Relaxed structures from a DFT study of In on C's site in Si2CN4 (Aea2)

They can include metastable forms and reference structures, such as a clean host or a free molecule. Learned potentials proposed many of the starting structures, and made any amorphous part.

A periodic cell (C11InN48Si24, atomic moments summing to 0.7 μB), relaxed in r2SCAN with forces of up to 0.32 eV/Å left:
84
Lattice="10.9346 0 0 5.4673 -6.963 -7.2743 5.4673 6.963 -7.2743" pbc="T T T"
C 16.439 -0.021 -14.313
In 11.07 0.094 -13.701
N 13.106 1.046 -12.161
C 13.616 -0.055 -11.981
N 19.478 -1.148 -11.923
C 19.172 0.022 -11.886
N 14.004 -1.176 -11.83
N 18.92 1.198 -11.811
Si 13.188 -4.158 -9.702
Si 7.667 -4.117 -9.701
Si 10.449 -2.857 -9.718
Si 15.863 -2.781 -9.748
Si 11.46 2.816 -9.714
Si 16.958 2.842 -9.715
Si 14.213 4.097 -9.713
Si 8.735 4.162 -9.691
N 16.149 -1.138 -9.578
N 10.805 -1.219 -9.473
C 10.962 -0.024 -9.5
C 16.392 0.038 -9.543
N 11.122 1.172 -9.489
N 16.622 1.215 -9.462
N 11.666 -3.813 -8.955
N 17.126 -3.626 -8.965
N 8.936 -3.216 -8.969
N 14.375 -3.152 -8.956
N 12.977 3.166 -8.962
N 7.522 3.196 -8.949
N 10.247 3.77 -8.949
N 15.72 3.756 -8.95
Si 11.508 -4.163 -7.28
Si 5.909 -3.883 -7.289
Si 8.752 -2.85 -7.301
Si 14.164 -2.722 -7.293
Si 7.71 2.737 -7.295
Si 13.174 2.847 -7.284
Si 10.409 4.123 -7.276
N 13.523 -1.16 -7.16
N 8.343 1.172 -7.179
Si 16 3.996 -7.248
C 8.348 -0.031 -7.13
C 13.573 0.043 -7.095
N 11.172 -5.795 -6.996
N 15.826 -5.192 -6.984
N 8.375 -1.232 -7.032
N 13.603 1.243 -6.977
N 10.769 5.754 -7.015
N 6.075 5.263 -6.822
N 7.48 -3.756 -6.558
N 13.017 -3.774 -6.527
N 10.254 -3.228 -6.539
N 15.735 -2.746 -6.529
N 6.143 2.77 -6.545
N 11.651 3.175 -6.535
N 8.888 3.763 -6.535
N 14.407 3.813 -6.549
Si 7.606 -4.18 -4.901
Si 13.15 -4.124 -4.855
Si 10.379 -2.857 -4.866
Si 11.51 2.787 -4.866
Si 8.769 4.115 -4.872
Si 14.261 4.145 -4.87
Si 4.926 -2.721 -4.808
Si 6.043 2.738 -4.828
N 10.603 -1.198 -4.604
C 10.913 -0.031 -4.638
N 11.216 1.138 -4.619
N 5.315 -1.183 -4.266
C 5.506 0.002 -4.326
N 5.702 1.186 -4.276
N 6.124 -3.778 -4.123
N 11.639 -3.75 -4.112
N 8.894 -3.342 -4.105
N 3.419 -3.159 -4.098
N 7.544 3.196 -4.105
N 13.014 3.205 -4.113
N 10.269 3.726 -4.123
N 4.829 3.755 -4.123
N 8.369 -1.223 -2.267
C 8.25 -0.021 -2.263
N 2.944 -1.159 -2.176
C 2.684 0.016 -2.175
N 8.13 1.178 -2.216
N 2.408 1.193 -2.106

A periodic cell (C11InN48Si24, charge -1), relaxed in r2SCAN with forces of up to 0.36 eV/Å left:
84
Lattice="10.9346 0 0 5.4673 -6.963 -7.2743 5.4673 6.963 -7.2743" pbc="T T T"
C 16.416 0.034 -14.324
In 21.038 0.07 -13.779
N 19.144 1.122 -12.072
N 13.776 -1.132 -11.854
C 13.689 0.073 -11.908
N 13.599 1.274 -11.885
C 19.127 -0.051 -11.661
N 19.256 -1.211 -11.39
Si 7.728 -4.023 -9.751
Si 11.442 2.827 -9.759
Si 13.177 -4.151 -9.71
Si 10.453 -2.8 -9.737
Si 15.911 -2.776 -9.702
N 10.88 1.227 -9.678
Si 16.958 2.87 -9.678
Si 14.165 4.102 -9.68
Si 8.759 4.226 -9.737
C 10.913 0.02 -9.601
N 10.937 -1.183 -9.499
N 16.131 -1.116 -9.421
C 16.403 0.055 -9.419
N 16.672 1.233 -9.359
N 11.666 -3.775 -8.959
N 17.169 -3.672 -8.964
N 14.409 -3.214 -8.956
N 12.967 3.061 -8.967
N 7.528 3.296 -8.96
N 10.268 3.834 -8.974
N 8.954 -3.093 -8.948
N 15.689 3.79 -8.914
N 12.714 0.805 -7.366
Si 6.105 -4.172 -7.291
Si 11.491 -4.12 -7.282
Si 14.254 -2.882 -7.277
Si 8.82 -2.7 -7.284
Si 12.996 2.49 -7.311
Si 7.688 2.94 -7.287
Si 10.436 4.181 -7.293
C 13.31 -0.23 -7.178
Si 15.606 3.789 -7.184
N 6.079 -5.806 -7.076
C 8.323 0.136 -7.076
N 8.105 1.32 -7.052
N 11.018 -5.724 -7.012
N 8.554 -1.047 -7.044
N 10.884 5.794 -7.024
N 13.876 -1.269 -6.949
N 15.768 -3.206 -6.554
N 13.026 -3.851 -6.538
N 7.58 -3.598 -6.533
N 10.33 -3.095 -6.522
N 11.598 3.173 -6.536
N 6.187 3.262 -6.52
N 8.902 3.906 -6.538
N 14.386 2.845 -6.425
N 14.91 5.157 -6.398
Si 14.286 4.16 -5.023
Si 13.18 -4.202 -4.856
Si 7.718 -4.067 -4.898
Si 4.958 -2.804 -4.897
Si 6.054 2.83 -4.851
Si 10.463 -2.78 -4.833
Si 11.492 2.877 -4.841
Si 8.754 4.221 -4.85
C 5.519 0.008 -4.65
N 5.251 -1.167 -4.622
C 10.982 0.042 -4.562
N 5.805 1.176 -4.621
N 10.883 -1.166 -4.517
N 11.08 1.244 -4.54
N 11.656 -3.815 -4.099
N 6.208 -3.708 -4.129
N 3.456 -3.206 -4.118
N 8.941 -3.142 -4.089
N 7.57 3.205 -4.104
N 12.999 3.275 -4.146
N 4.804 3.726 -4.099
N 10.274 3.873 -4.115
C 2.814 0.105 -2.281
N 2.696 1.302 -2.283
N 8.23 -1.24 -2.182
N 2.955 -1.098 -2.246
C 8.141 -0.037 -2.21
N 8.052 1.168 -2.152

A periodic cell (C11InN48Si24, charge -2, atomic moments summing to 0.6 μB), relaxed in r2SCAN with forces of up to 0.40 eV/Å left:
84
Lattice="10.9346 0 0 5.4673 -6.963 -7.2743 5.4673 6.963 -7.2743" pbc="T T T"
C 16.439 -0.03 -14.321
In 11.158 0.01 -13.144
C 19.088 -0.052 -11.884
N 19.035 1.155 -11.875
N 19.143 -1.256 -11.829
N 14.019 -1.139 -11.773
C 13.773 0.048 -11.613
N 13.534 1.212 -11.42
Si 14.148 4.018 -9.792
Si 13.124 -4.219 -9.741
Si 7.725 -4.103 -9.662
Si 15.877 -2.9 -9.68
Si 10.447 -2.8 -9.741
Si 11.416 2.821 -9.729
Si 16.906 2.765 -9.699
Si 8.7 4.176 -9.704
N 11.02 -1.217 -9.557
C 10.986 -0.007 -9.546
N 10.961 1.197 -9.458
N 16.192 -1.258 -9.391
C 16.452 -0.078 -9.437
N 16.735 1.094 -9.422
N 11.609 -3.843 -8.977
N 14.354 -3.283 -8.963
N 8.913 -3.03 -8.972
N 12.917 3.133 -8.95
N 7.469 3.239 -8.955
N 15.621 3.632 -8.992
N 17.129 -3.809 -8.91
N 10.203 3.781 -8.94
N 16.092 5.879 -7.467
Si 15.813 4.281 -7.361
Si 11.447 -4.17 -7.293
Si 14.182 -2.889 -7.299
Si 8.864 -2.487 -7.309
N 9.1 -0.791 -7.315
Si 13.111 2.773 -7.286
Si 7.621 2.944 -7.265
Si 10.406 4.129 -7.268
Si 6.243 -3.835 -7.17
N 13.721 -1.268 -7.102
C 13.602 -0.068 -7.097
C 8.532 0.263 -7.147
N 11.035 -5.789 -6.999
N 13.474 1.131 -7.038
N 10.922 5.727 -7.035
N 7.996 1.324 -6.936
N 10.279 -3.163 -6.552
N 6.107 3.263 -6.552
N 12.975 -3.861 -6.539
N 15.678 -3.184 -6.53
N 7.498 -2.902 -6.454
N 11.579 3.096 -6.517
N 14.316 3.731 -6.538
N 8.872 3.889 -6.515
N 6.769 -5.207 -6.345
Si 7.53 -4.225 -5.057
Si 13.124 -4.19 -4.853
Si 4.89 -2.792 -4.855
Si 5.984 2.862 -4.904
Si 14.163 4.103 -4.88
Si 10.359 -2.914 -4.848
Si 11.465 2.734 -4.832
Si 8.751 4.194 -4.818
C 5.401 0.045 -4.669
N 5.128 -1.128 -4.646
C 10.944 -0.096 -4.575
N 11.114 1.102 -4.566
N 5.652 1.224 -4.637
N 10.78 -1.288 -4.53
N 8.852 -3.309 -4.175
N 11.598 -3.889 -4.118
N 6.121 -3.693 -4.082
N 3.367 -3.17 -4.106
N 12.977 3.123 -4.086
N 7.495 3.22 -4.119
N 10.248 3.7 -4.082
N 4.75 3.777 -4.121
N 8.252 -1.295 -2.358
C 8.142 -0.099 -2.325
N 7.998 1.105 -2.266
N 2.935 -1.142 -2.182
C 2.829 0.059 -2.179
N 2.771 1.265 -2.139

A periodic cell (C11InN48Si24, charge -2, atomic moments summing to 0.6 μB), relaxed in r2SCAN with forces of up to 0.27 eV/Å left:
84
Lattice="10.9346 0 0 5.4673 -6.963 -7.2743 5.4673 6.963 -7.2743" pbc="T T T"
C 16.412 0.05 -14.32
In 20.652 0.255 -14.128
N 13.817 -1.107 -11.854
C 13.707 0.094 -11.889
N 13.624 1.294 -11.828
N 18.858 1.185 -11.664
C 19.117 -0.008 -11.557
N 19.372 -1.173 -11.403
Si 7.756 -4.002 -9.772
Si 13.187 -4.153 -9.726
Si 10.486 -2.801 -9.728
Si 15.934 -2.781 -9.675
N 10.888 1.226 -9.66
Si 11.454 2.823 -9.749
Si 16.956 2.895 -9.669
Si 14.172 4.098 -9.659
Si 8.776 4.239 -9.729
C 10.933 0.02 -9.591
N 10.971 -1.183 -9.481
N 16.139 -1.113 -9.379
C 16.401 0.065 -9.407
N 16.649 1.249 -9.373
N 17.197 -3.691 -8.966
N 12.982 3.038 -8.961
N 7.54 3.311 -8.957
N 10.285 3.839 -8.966
N 11.695 -3.772 -8.933
N 14.43 -3.26 -8.945
N 8.982 -3.094 -8.943
N 15.696 3.799 -8.901
Si 6.127 -4.259 -7.288
Si 11.493 -4.113 -7.255
Si 14.269 -2.935 -7.261
Si 8.817 -2.71 -7.28
N 12.733 0.788 -7.34
Si 13.038 2.479 -7.295
Si 7.724 2.943 -7.288
Si 10.466 4.19 -7.288
C 13.314 -0.261 -7.174
Si 15.631 3.794 -7.162
C 8.347 0.134 -7.095
N 8.208 1.331 -7.088
N 6.091 -5.875 -7.01
N 10.966 -5.706 -7.006
N 13.861 -1.317 -6.969
N 8.501 -1.061 -7.049
N 10.909 5.807 -7.029
N 15.787 -3.231 -6.551
N 13.024 -3.876 -6.493
N 7.6 -3.629 -6.525
N 10.337 -3.062 -6.509
N 6.223 3.216 -6.529
N 11.631 3.183 -6.537
N 8.933 3.918 -6.532
N 14.425 2.811 -6.424
N 15.068 5.172 -6.374
Si 14.364 4.242 -5.042
Si 7.722 -4.063 -4.882
Si 4.968 -2.813 -4.904
Si 6.077 2.83 -4.858
Si 13.151 -4.171 -4.793
Si 10.439 -2.717 -4.819
Si 11.54 2.939 -4.835
Si 8.779 4.245 -4.846
N 5.258 -1.164 -4.67
C 5.554 0.004 -4.68
C 10.975 0.113 -4.558
N 5.87 1.165 -4.633
N 10.803 -1.085 -4.541
N 11.142 1.306 -4.511
N 13.039 3.357 -4.151
N 6.214 -3.699 -4.114
N 11.645 -3.696 -4.07
N 3.463 -3.176 -4.113
N 8.928 -3.108 -4.08
N 7.588 3.238 -4.109
N 4.84 3.715 -4.081
N 10.299 3.906 -4.101
N 2.731 1.316 -2.35
C 8.108 -0.056 -2.27
C 2.845 0.12 -2.302
N 8.001 1.143 -2.341
N 8.197 -1.256 -2.15
N 2.988 -1.083 -2.232

A periodic cell (C11InN48Si24, charge -3), relaxed in r2SCAN with forces of up to 0.14 eV/Å left:
84
Lattice="10.9346 0 0 5.4673 -6.963 -7.2743 5.4673 6.963 -7.2743" pbc="T T T"
C 16.389 0.049 -14.293
C 13.682 0.053 -11.857
N 13.795 -1.15 -11.824
N 18.949 1.169 -11.835
N 13.601 1.254 -11.797
C 19.113 -0.025 -11.644
N 19.276 -1.198 -11.435
Si 13.151 -4.281 -9.68
Si 7.734 -4.02 -9.75
Si 10.455 -2.795 -9.714
Si 15.902 -2.829 -9.656
Si 11.439 2.838 -9.721
Si 16.931 2.864 -9.655
Si 8.748 4.22 -9.707
C 10.871 0.043 -9.567
N 10.837 1.251 -9.604
Si 14.126 4.184 -9.621
N 10.892 -1.16 -9.477
N 16.138 -1.157 -9.372
C 16.404 0.019 -9.411
N 16.665 1.201 -9.391
N 11.663 -3.735 -8.918
N 17.169 -3.738 -8.943
N 14.404 -3.29 -8.935
N 8.948 -3.098 -8.924
N 12.964 3.028 -8.948
N 7.524 3.268 -8.942
N 15.684 3.771 -8.894
N 10.26 3.855 -8.941
In 15.239 -6.856 -7.339
Si 11.479 -4.106 -7.26
Si 14.256 -2.925 -7.268
Si 8.789 -2.743 -7.254
N 12.712 0.8 -7.304
Si 13.01 2.496 -7.291
Si 7.695 2.916 -7.266
Si 10.431 4.187 -7.259
Si 6.091 -4.274 -7.245
C 13.3 -0.248 -7.164
Si 15.62 3.813 -7.161
C 8.312 0.101 -7.062
N 8.168 1.297 -7.068
N 10.983 -5.709 -6.986
N 13.859 -1.301 -6.983
N 8.472 -1.092 -7.01
N 10.839 5.809 -6.97
N 5.965 -5.862 -6.873
N 13.014 -3.867 -6.5
N 7.583 -3.674 -6.495
N 15.768 -3.206 -6.532
N 10.312 -3.085 -6.488
N 6.198 3.203 -6.514
N 11.602 3.181 -6.516
N 8.902 3.887 -6.506
N 14.389 2.858 -6.417
N 15.085 5.202 -6.366
Si 14.346 4.249 -5.049
Si 4.958 -2.819 -4.875
Si 13.148 -4.172 -4.807
Si 7.711 -4.089 -4.841
Si 10.417 -2.76 -4.793
Si 6.049 2.82 -4.837
Si 11.519 2.907 -4.817
Si 8.74 4.191 -4.809
C 5.497 -0.005 -4.655
N 5.728 1.17 -4.687
N 5.244 -1.184 -4.595
N 10.834 -1.133 -4.524
C 10.97 0.07 -4.545
N 11.122 1.266 -4.51
N 6.19 -3.731 -4.097
N 11.638 -3.749 -4.062
N 3.442 -3.183 -4.093
N 7.559 3.178 -4.08
N 13.019 3.314 -4.132
N 4.815 3.728 -4.07
N 10.274 3.863 -4.082
N 8.92 -3.14 -4.05
C 2.808 0.097 -2.27
N 7.771 1.051 -2.274
N 2.723 1.296 -2.303
N 8.117 -1.239 -2.177
N 2.906 -1.111 -2.205
C 8.333 -0.015 -1.775

A periodic cell (C11InN48Si24, charge -3), relaxed in r2SCAN with forces of up to 0.25 eV/Å left:
84
Lattice="10.9346 0 0 5.4673 -6.963 -7.2743 5.4673 6.963 -7.2743" pbc="T T T"
C 16.415 0.037 -14.335
In 11.315 -0.234 -13.226
C 13.26 -0.038 -12.071
N 14 -1.077 -11.806
N 13.616 1.195 -11.818
N 18.859 1.178 -11.784
C 19.119 -0.006 -11.665
N 19.358 -1.171 -11.474
Si 7.747 -4.002 -9.792
Si 11.443 2.822 -9.765
Si 13.208 -4.153 -9.713
Si 10.483 -2.82 -9.721
Si 15.929 -2.771 -9.713
Si 16.947 2.886 -9.684
Si 14.173 4.109 -9.684
Si 8.757 4.223 -9.734
C 10.915 0.014 -9.563
N 10.881 1.222 -9.617
N 10.927 -1.188 -9.459
N 16.177 -1.115 -9.404
C 16.402 0.065 -9.443
N 16.636 1.251 -9.389
N 17.203 -3.652 -8.996
N 14.426 -3.21 -8.955
N 12.963 3.075 -8.981
N 7.536 3.273 -8.964
N 10.269 3.835 -8.979
N 11.699 -3.773 -8.939
N 8.98 -3.124 -8.949
N 15.703 3.81 -8.919
N 5.541 -5.783 -7.321
Si 6.045 -4.242 -7.338
Si 11.496 -4.117 -7.267
Si 14.27 -2.901 -7.273
Si 8.768 -2.791 -7.278
N 12.816 0.856 -7.344
Si 13.019 2.554 -7.324
Si 7.737 2.883 -7.295
Si 10.432 4.18 -7.294
C 13.352 -0.211 -7.17
Si 15.698 3.88 -7.179
C 8.323 0.063 -7.104
N 8.238 1.267 -7.124
N 10.888 5.796 -7.061
N 11.015 -5.722 -7.026
N 8.422 -1.138 -7.033
N 13.846 -1.288 -6.949
N 15.79 -3.139 -6.556
N 13.026 -3.855 -6.517
N 7.569 -3.748 -6.542
N 10.308 -3.1 -6.52
N 14.374 3.033 -6.477
N 6.225 3.132 -6.541
N 11.602 3.176 -6.55
N 8.913 3.889 -6.543
N 15.317 5.255 -6.295
Si 14.417 4.277 -5.063
Si 7.717 -4.202 -4.877
Si 4.968 -2.815 -4.895
Si 13.145 -4.161 -4.826
Si 10.405 -2.752 -4.831
Si 6.101 2.809 -4.848
Si 11.549 2.922 -4.844
Si 8.769 4.29 -4.839
N 5.25 -1.178 -4.559
N 10.74 -1.107 -4.571
C 5.55 -0.013 -4.616
C 10.976 0.081 -4.587
N 5.859 1.15 -4.607
N 11.214 1.261 -4.552
N 13.059 3.34 -4.173
N 6.187 -3.741 -4.132
N 11.642 -3.702 -4.084
N 3.449 -3.179 -4.121
N 8.898 -3.14 -4.097
N 7.608 3.189 -4.106
N 4.857 3.697 -4.075
N 10.296 3.847 -4.115
C 2.809 0.103 -2.302
N 2.705 1.299 -2.345
N 2.932 -1.104 -2.223
C 8.162 -0.04 -2.185
N 8.038 1.159 -2.199
N 8.234 -1.245 -2.141

A periodic cell (C11InN48Si24, charge -4, atomic moments summing to 0.6 μB), relaxed in r2SCAN with forces of up to 0.21 eV/Å left:
84
Lattice="10.9346 0 0 5.4673 -6.963 -7.2743 5.4673 6.963 -7.2743" pbc="T T T"
C 16.424 0.018 -14.389
In 11.106 -0.058 -12.643
C 13.425 0.032 -12.037
N 14.082 -1.061 -11.855
N 13.789 1.262 -11.856
N 18.785 1.115 -11.803
C 18.98 -0.086 -11.734
N 19.126 -1.273 -11.6
C 10.905 -0.006 -10.192
Si 7.76 -4.087 -9.776
Si 10.477 -2.759 -9.759
Si 11.451 2.716 -9.787
Si 13.203 -4.119 -9.72
Si 15.964 -2.821 -9.691
Si 16.94 2.87 -9.667
Si 8.777 4.142 -9.738
Si 14.185 4.13 -9.668
N 10.826 -1.152 -9.58
N 10.963 1.158 -9.605
N 16.275 -1.163 -9.389
C 16.42 0.033 -9.426
N 16.57 1.235 -9.374
N 17.193 -3.774 -8.975
N 11.705 -3.741 -8.953
N 8.977 -3.167 -8.961
N 14.438 -3.203 -8.953
N 12.982 3.082 -8.997
N 7.545 3.21 -8.962
N 10.286 3.784 -8.994
N 15.73 3.85 -8.905
Si 6.073 -4.301 -7.275
Si 11.506 -4.122 -7.297
Si 14.277 -2.907 -7.267
Si 8.803 -2.796 -7.303
N 12.904 0.878 -7.289
Si 13.028 2.573 -7.347
Si 7.748 2.856 -7.286
Si 10.442 4.15 -7.322
Si 15.745 3.963 -7.151
N 11.04 -5.742 -7.094
C 13.388 -0.211 -7.141
C 8.368 0.052 -7.097
N 8.258 1.254 -7.082
N 10.882 5.779 -7.107
N 5.679 -5.853 -7.034
N 8.475 -1.145 -7.037
N 13.845 -1.309 -6.928
N 15.801 -3.153 -6.563
N 13.036 -3.884 -6.523
N 7.593 -3.712 -6.543
N 10.324 -3.135 -6.513
N 6.231 3.098 -6.549
N 14.367 3.122 -6.52
N 11.614 3.176 -6.546
N 8.926 3.876 -6.547
N 15.431 5.275 -6.166
Si 14.414 4.226 -5.069
Si 7.755 -4.154 -4.886
Si 4.982 -2.844 -4.897
Si 6.1 2.784 -4.853
Si 8.797 4.284 -4.85
Si 13.141 -4.211 -4.832
Si 10.434 -2.774 -4.832
Si 11.55 2.891 -4.846
N 5.195 -1.187 -4.563
N 10.84 -1.146 -4.589
C 5.569 -0.042 -4.62
C 10.986 0.055 -4.612
N 5.956 1.1 -4.619
N 11.132 1.247 -4.575
N 13.066 3.216 -4.163
N 6.228 -3.734 -4.147
N 11.647 -3.741 -4.074
N 3.468 -3.26 -4.127
N 8.922 -3.096 -4.086
N 7.603 3.228 -4.114
N 4.819 3.587 -4.073
N 10.313 3.836 -4.104
C 2.814 0.02 -2.285
N 2.717 1.217 -2.301
N 2.931 -1.187 -2.238
C 8.177 -0.011 -2.181
N 8.062 1.189 -2.216
N 8.25 -1.216 -2.116

A periodic cell (C11InN48Si24, charge -4, atomic moments summing to 0.6 μB), relaxed in r2SCAN with forces of up to 0.28 eV/Å left:
84
Lattice="10.9346 0 0 5.4673 -6.963 -7.2743 5.4673 6.963 -7.2743" pbc="T T T"
In 12.318 -0.153 -14.302
C 16.417 -0.058 -14.343
C 13.629 -0.012 -12.122
C 19.11 -0.057 -11.884
N 19.207 -1.257 -11.827
N 18.979 1.144 -11.847
N 13.987 -1.158 -11.656
N 13.639 1.192 -11.712
Si 10.417 -2.841 -9.765
Si 11.405 2.812 -9.751
Si 14.125 4.03 -9.789
Si 13.114 -4.201 -9.746
Si 15.847 -2.851 -9.704
N 10.982 -1.244 -9.659
Si 16.881 2.818 -9.68
Si 8.684 4.282 -9.699
Si 7.706 -4.206 -9.639
C 10.994 -0.038 -9.616
N 11.005 1.164 -9.513
N 16.16 -1.205 -9.401
C 16.395 -0.022 -9.432
N 16.664 1.152 -9.381
N 11.6 -3.843 -8.972
N 14.325 -3.25 -8.972
N 8.898 -3.054 -8.995
N 12.904 3.125 -8.952
N 7.45 3.268 -8.961
N 15.614 3.72 -8.968
N 17.088 -3.746 -8.941
N 10.183 3.73 -8.946
Si 11.432 -4.193 -7.292
Si 14.13 -2.875 -7.306
Si 8.845 -2.538 -7.338
N 9.114 -0.837 -7.345
Si 13.07 2.764 -7.288
Si 7.61 2.919 -7.29
Si 10.374 4.102 -7.287
Si 15.797 4.28 -7.277
Si 6.156 -3.804 -7.212
C 8.571 0.231 -7.192
N 13.531 -1.29 -7.134
C 13.49 -0.085 -7.123
N 13.426 1.116 -7.059
N 11.033 -5.819 -7.025
N 8.065 1.308 -6.996
N 10.91 5.699 -7.048
N 16.013 5.843 -6.924
N 10.252 -3.2 -6.553
N 15.638 -3.052 -6.56
N 6.083 3.15 -6.57
N 12.961 -3.893 -6.539
N 7.484 -2.958 -6.479
N 11.544 3.076 -6.515
N 14.282 3.689 -6.537
N 8.833 3.896 -6.535
N 6.48 -5.18 -6.363
Si 7.45 -4.316 -5.124
Si 4.851 -2.801 -4.859
Si 5.987 2.812 -4.906
Si 14.156 4.081 -4.879
Si 13.104 -4.193 -4.839
Si 10.319 -2.924 -4.848
Si 11.447 2.749 -4.817
Si 8.716 4.223 -4.826
N 10.753 -1.282 -4.572
N 5.155 -1.152 -4.641
C 10.912 -0.088 -4.592
C 5.43 0.012 -4.626
N 11.059 1.113 -4.567
N 5.726 1.18 -4.568
N 8.816 -3.272 -4.165
N 11.571 -3.877 -4.107
N 6.088 -3.704 -4.099
N 3.341 -3.175 -4.105
N 12.955 3.125 -4.083
N 7.487 3.195 -4.128
N 4.738 3.71 -4.137
N 10.224 3.724 -4.097
N 8.231 -1.277 -2.285
N 3.079 -1.057 -2.286
C 8.136 -0.08 -2.282
N 8.021 1.128 -2.245
N 2.733 1.222 -2.119
C 2.583 -0.006 -1.681

A periodic cell (C11InN48Si24, atomic moments summing to 0.7 μB), relaxed in r2SCAN with forces of up to 0.10 eV/Å left:
84
Lattice="10.9346 0 0 5.4673 -6.963 -7.2743 5.4673 6.963 -7.2743" pbc="T T T"
C 16.399 -0.01 -14.303
In 12.039 -0.252 -13.733
N 13.611 -1.098 -12.147
N 19.287 -1.21 -11.923
C 19.159 -0.01 -11.91
N 19.051 1.189 -11.838
C 13.703 0.056 -11.649
N 13.593 1.21 -11.378
Si 14.139 4.046 -9.762
Si 13.12 -4.208 -9.723
Si 7.709 -4.084 -9.67
Si 15.858 -2.868 -9.666
Si 10.444 -2.801 -9.742
Si 11.421 2.825 -9.72
Si 16.93 2.768 -9.715
Si 8.703 4.182 -9.698
N 10.998 -1.204 -9.624
C 10.966 0.004 -9.561
N 10.948 1.208 -9.471
N 16.152 -1.229 -9.368
C 16.426 -0.053 -9.421
N 16.702 1.118 -9.418
N 11.608 -3.823 -8.968
N 14.348 -3.269 -8.955
N 8.911 -3.046 -8.97
N 7.481 3.222 -8.953
N 15.647 3.656 -8.985
N 10.217 3.812 -8.952
N 17.111 -3.817 -8.903
N 12.929 3.115 -8.944
N 15.983 5.782 -7.366
Si 11.449 -4.159 -7.284
Si 14.187 -2.899 -7.284
Si 8.874 -2.517 -7.31
N 9.07 -0.83 -7.31
Si 13.071 2.74 -7.278
Si 7.637 2.883 -7.278
Si 10.399 4.146 -7.277
Si 15.775 4.078 -7.321
Si 6.219 -3.875 -7.171
N 13.781 -1.273 -7.052
C 13.6 -0.082 -7.056
C 8.51 0.222 -7.135
N 10.998 -5.77 -7.002
N 13.414 1.11 -7.003
N 10.851 5.748 -6.984
N 7.979 1.281 -6.914
N 12.979 -3.867 -6.534
N 15.685 -3.238 -6.513
N 10.287 -3.147 -6.538
N 11.563 3.121 -6.513
N 6.126 3.226 -6.532
N 14.299 3.689 -6.519
N 8.856 3.867 -6.541
N 7.506 -2.989 -6.447
N 6.817 -5.251 -6.291
Si 7.582 -4.156 -5.009
Si 5.983 2.824 -4.87
Si 14.161 4.11 -4.862
Si 8.7 4.193 -4.86
Si 13.133 -4.167 -4.848
Si 10.386 -2.853 -4.845
Si 4.902 -2.805 -4.844
Si 11.418 2.799 -4.827
N 5.19 -1.156 -4.633
C 5.428 0.021 -4.64
C 10.901 -0.021 -4.552
N 5.649 1.205 -4.591
N 10.785 -1.221 -4.529
N 11.016 1.186 -4.507
N 11.609 -3.844 -4.114
N 6.142 -3.716 -4.084
N 8.879 -3.261 -4.148
N 3.377 -3.144 -4.098
N 7.491 3.223 -4.107
N 12.937 3.181 -4.077
N 4.753 3.775 -4.129
N 10.217 3.837 -4.096
N 8.277 -1.28 -2.263
C 8.144 -0.084 -2.279
N 7.992 1.117 -2.253
C 2.793 0.058 -2.177
N 2.721 1.261 -2.165
N 2.853 -1.15 -2.078

A periodic cell (C11InN48Si24, charge -2, atomic moments summing to 0.6 μB), relaxed in r2SCAN with forces of up to 0.17 eV/Å left:
84
Lattice="10.9346 0 0 5.4673 -6.963 -7.2743 5.4673 6.963 -7.2743" pbc="T T T"
C 16.41 0.037 -14.324
In 20.64 0.255 -14.16
N 13.83 -1.113 -11.858
C 13.71 0.088 -11.893
N 13.621 1.288 -11.831
N 18.919 1.177 -11.731
C 19.111 -0.021 -11.573
N 19.324 -1.192 -11.397
Si 7.745 -4.017 -9.772
Si 11.444 2.816 -9.753
Si 13.173 -4.163 -9.738
Si 10.472 -2.807 -9.732
Si 15.926 -2.803 -9.681
N 10.875 1.22 -9.658
Si 16.946 2.877 -9.671
Si 14.164 4.089 -9.663
Si 8.766 4.23 -9.729
C 10.919 0.014 -9.593
N 10.957 -1.189 -9.485
N 16.142 -1.135 -9.389
C 16.398 0.044 -9.415
N 16.644 1.228 -9.382
N 17.185 -3.715 -8.966
N 14.421 -3.279 -8.952
N 12.972 3.031 -8.964
N 7.53 3.293 -8.963
N 10.276 3.832 -8.968
N 11.684 -3.779 -8.941
N 8.968 -3.102 -8.946
N 15.688 3.788 -8.905
Si 6.117 -4.271 -7.283
Si 11.488 -4.12 -7.264
Si 14.264 -2.939 -7.271
Si 8.811 -2.719 -7.282
N 12.723 0.784 -7.339
Si 13.029 2.474 -7.298
Si 7.707 2.935 -7.291
Si 10.453 4.179 -7.289
C 13.31 -0.263 -7.187
Si 15.617 3.802 -7.165
C 8.336 0.125 -7.092
N 8.17 1.318 -7.085
N 6.083 -5.883 -6.976
N 10.981 -5.719 -7.018
N 13.867 -1.316 -6.996
N 8.517 -1.066 -7.043
N 10.891 5.796 -7.023
N 15.779 -3.234 -6.556
N 13.015 -3.87 -6.502
N 7.589 -3.632 -6.528
N 10.328 -3.081 -6.511
N 6.208 3.224 -6.533
N 11.619 3.171 -6.542
N 8.92 3.904 -6.537
N 14.414 2.813 -6.426
N 15.05 5.178 -6.371
Si 14.341 4.233 -5.045
Si 7.711 -4.072 -4.887
Si 4.96 -2.817 -4.907
Si 6.059 2.833 -4.865
Si 8.771 4.235 -4.851
Si 13.152 -4.175 -4.806
Si 10.435 -2.74 -4.821
Si 11.528 2.917 -4.841
N 5.262 -1.172 -4.662
C 5.54 0.002 -4.687
N 5.836 1.168 -4.654
C 10.975 0.087 -4.563
N 10.818 -1.113 -4.537
N 11.129 1.282 -4.524
N 13.026 3.33 -4.153
N 6.204 -3.709 -4.117
N 11.638 -3.73 -4.076
N 3.452 -3.173 -4.116
N 8.919 -3.118 -4.083
N 7.57 3.239 -4.117
N 4.822 3.715 -4.085
N 10.287 3.88 -4.105
N 7.975 1.128 -2.387
C 8.097 -0.067 -2.284
C 2.836 0.107 -2.293
N 2.727 1.303 -2.34
N 2.973 -1.096 -2.22
N 8.196 -1.265 -2.145
